Ni5PtCo2 (I4/mmm); HSE06 (remark: doubtful: the cell isn't fully relaxed); net spin moment 1.17 Bohr magnetons per atom
2H-VS2 (P63/mmc); rVV10; net spin moment 0.29 Bohr magnetons per atom
Br6 H1 Os1 (C2/m, no. 12); LDA; net spin moment 0.00 Bohr magnetons per atom
PdCo8 (I4/mmm), +2% biaxial strain in the (001) plane; HSE06 (remark: doubtful: it relaxed to a cell whose proportions differ from the given one's by over 8%); net spin moment 1.83 Bohr magnetons per atom
Cd3 Mn1 Se4 (P4̄2m, no. 111), at the lattice parameters of MnHg₃Se₄; N12; net spin moment 0.00 Bohr magnetons per atom
Ni₂SiO₄ (nickel(II) orthosilicate) (Fd3̄m, no. 227), under biaxial strain of +3% in the (111) plane, other dimensions fixed; PBEsol; net spin moment 0.57 Bohr magnetons per atom
HfVS2Se2 (C2/m); rVV10; net spin moment 0.17 Bohr magnetons per atom
Mn2CoZn (P4mm), -1.5% biaxial strain in the (100) plane; mBEEF; net spin moment 2.24 Bohr magnetons per atom
DyRu2P2 (I4/mmm); r²SCAN; net spin moment 0.93 Bohr magnetons per atom
F6 Na1 Ru1 (R3̄, no. 148), +1% biaxial strain parallel to (0001); MS1; net spin moment 0.38 Bohr magnetons per atom
SrFe2F6 (P-31m); PBEsol; net spin moment 0.89 Bohr magnetons per atom
Ni1 O6 Ru1 Sr1 (P312, no. 149); LDA+U; net spin moment 0.21 Bohr magnetons per atom
FrRhF6 (R-3); HSE06; net spin moment 0.25 Bohr magnetons per atom
Cd3HgMn2Te6 (P3m1), on the lattice of Cd3HgZn2Te6; r²SCAN+rVV10; net spin moment 0.83 Bohr magnetons per atom
SrMn2As2 (P-3m1); HISS (remark: not the ground state; doubtful: it relaxed to a cell whose proportions differ from the given one's by over 8%); net spin moment 2.00 Bohr magnetons per atom
ordered VS₁.₅Te₀.₅ (P3m1, no. 156); r²SCAN+rVV10+SOC; net spin moment 0.39 Bohr magnetons per atom
GdIr2Ga2 (I4/mmm), -2% uniaxial strain along [001]; PBEsol; net spin moment 1.43 Bohr magnetons per atom
B2 Fe1 In1 O6 (R3̄, no. 148), uniaxial strain ε = +2% along [112̄0]; PBEsol (remark: not the ground state); net spin moment 0.50 Bohr magnetons per atom
ordered Ba₀.₅Ca₀.₅Eu₂ (P4/mmm, no. 123); r²SCAN; net spin moment 5.34 Bohr magnetons per atom
Co1 Mn4 Mo6 Pd1 (I4/mmm, no. 139), at the lattice parameters of V₆Mn₄CoPd; PBEsol; net spin moment 0.06 Bohr magnetons per atom
Co1 Fe1 Pt4 Ta2 (Cmmm, no. 65); PBEsol+SOC; net spin moment 0.42 Bohr magnetons per atom
MnAlPb (I4mm); LDA+SOC; net spin moment 0.96 Bohr magnetons per atom
Cu5 W1 (R32, no. 155); PBEsol+SOC; net spin moment 0.05 Bohr magnetons per atom
VOBr (vanadium(III) oxybromide) (Pmmn, no. 59); HSE06+D3(BJ); net spin moment 0.67 Bohr magnetons per atom
FeB (iron monoboride) (Cmcm, no. 63); WC; net spin moment 0.73 Bohr magnetons per atom; vs lab value: FeB (Pnma): saturation moment per atom = 0.56 μB (extrapolated to 0 K)
Ga1 Ni2 Pt1 (P4/mmm, no. 123); optB88-vdW; net spin moment 0.17 Bohr magnetons per atom
Co3 Cu1 Ti4 (Pmmm, no. 47), shear strain of +3% between the [100] and [010] directions; LDA; net spin moment 0.00 Bohr magnetons per atom
FeCo3Ga4 (P4/mmm); rVV10 (remark: doubtful); net spin moment 0.23 Bohr magnetons per atom
Cr1 Ga2 Se4 (P3̄m1, no. 164), at the lattice parameters of CrGa₂S₄; r²SCAN; net spin moment 0.53 Bohr magnetons per atom
Ag1 N1 Ni3 (Pm3̄m, no. 221), +3% biaxial strain parallel to (001); LDA (VWN); net spin moment 0.00 Bohr magnetons per atom
Fe2 Ga1 Zr1 (Fm3̄m, no. 225); r²SCAN; net spin moment 1.18 Bohr magnetons per atom
Heusler NbCo₂Al, shear strain of +1.5% between the [001] and [110] directions; r²SCAN+rVV10; net spin moment 0.50 Bohr magnetons per atom; vs lab value: unstrained NbCo2Al (Fm-3m): saturation moment per atom = 0.3375 μB